L12 Fe3Ga
functional: r2SCAN
local magnetic moment on Fe: 2.60 Bohr magnetons
local magnetic moment on Ga: -0.17 Bohr magnetons
measured: Fe3Ga (Fm-3m): ordered moment = 1.7 μB (for Fe)

CaMnCl6 in C2
functional: r2SCAN+U+rVV10
local magnetic moment on Mn: 3.16 Bohr magnetons

monoclinic BaCaNi in C2/m
functional: r2SCAN+rVV10
local magnetic moment on Ni: 0.10 Bohr magnetons

D019 Fe3Ge in P6_3/mmc
functional: r2SCAN
local magnetic moment on Fe: 2.67 Bohr magnetons
local magnetic moment on Ge: -0.13 Bohr magnetons
measured: ordered moment = 2 μB (hexagonal kagome, Mn3Sn type, for Fe)

MnVTe4 in P2/m
functional: r2SCAN+rVV10
local magnetic moment on Mn: 3.55 Bohr magnetons
local magnetic moment on V: 1.78 Bohr magnetons

monoclinic Ag2FeF6 in C2/m
functional: r2SCAN
local magnetic moment on Ag: -0.20 Bohr magnetons
local magnetic moment on Fe: 3.74 Bohr magnetons

rhombohedral Mn3VTe8 in R-3m
functional: r2SCAN+rVV10
local magnetic moment on Mn: 3.59 Bohr magnetons
local magnetic moment on V: 1.83 Bohr magnetons

monoclinic CoCrCl6 in C2
functional: r2SCAN+U+rVV10
local magnetic moment on Co: 0.06 Bohr magnetons
local magnetic moment on Cr: 2.71 Bohr magnetons

V2Te2O7F2 in P-1
functional: r2SCAN+U+rVV10
local magnetic moment on V: 0.72 Bohr magnetons

bcc Fe in Im-3m
functional: r2SCAN
local magnetic moment on Fe: 2.81 Bohr magnetons
measured: ordered moment = 2.22 μB (bcc, for Fe, polarised neutron diffraction)

tetragonal FeSnRuO6 in P4_2nm
functional: r2SCAN
local magnetic moment on Fe: 3.80 Bohr magnetons
local magnetic moment on Ru: -1.47 Bohr magnetons

monoclinic KPuSnS3 in P2_1/m
functional: r2SCAN+rVV10
local magnetic moment on Pu: 4.71 Bohr magnetons

Sr2NiReO6 in I4/m
functional: r2SCAN
local magnetic moment on Ni: 1.68 Bohr magnetons
local magnetic moment on Re: 0.45 Bohr magnetons

orthorhombic MnF5 in Pnma
functional: r2SCAN+rVV10
local magnetic moment on Mn: 1.66 Bohr magnetons

trigonal Ce3IBr7 in P3m1
functional: r2SCAN+rVV10
local magnetic moment on Ce: 1.27 Bohr magnetons

monoclinic NpCl3F in C2/m
functional: r2SCAN+rVV10
local magnetic moment on Np: 2.42 Bohr magnetons

tetragonal ZrFe4P2 in P4_2/mnm
functional: r2SCAN
local magnetic moment on Zr: -0.13 Bohr magnetons
local magnetic moment on Fe: 2.47 Bohr magnetons

Ca3Ru2O7 in Cmc21
functional: r2SCAN
local magnetic moment on Ru: 1.13 Bohr magnetons
measured: ordered moment = 1.8 μB (orthorhombic double-layered perovskite, AF-b phase, single crystal, for Ru, 3.5 K, magnetic neutron diffraction)

pyrochlore Lu2V2O7
functional: r2SCAN
local magnetic moment on V: 0.83 Bohr magnetons
measured: ordered moment = 0.97 μB (powder, for V, 5 K, SQUID saturation moment per V)

monoclinic CuMn3(PO4)4 in Pm
functional: r2SCAN+U
local magnetic moment on Cu: -0.90 Bohr magnetons

perovskite YTiO3
functional: r2SCAN
local magnetic moment on Ti: 0.65 Bohr magnetons
measured: ordered moment = 0.753 μB (for Ti, 2 K, neutron powder diffraction)

Ca2NiNbO6 in P21/m
functional: r2SCAN+U
local magnetic moment on Ni: 1.26 Bohr magnetons

tetragonal La5ScZn4 in P4/mmm
functional: r2SCAN
local magnetic moment on Sc: 0.31 Bohr magnetons

triclinic KAg2MnBr8 in P-1
functional: r2SCAN+U+rVV10
local magnetic moment on Ag: -0.07 Bohr magnetons
local magnetic moment on Mn: 4.49 Bohr magnetons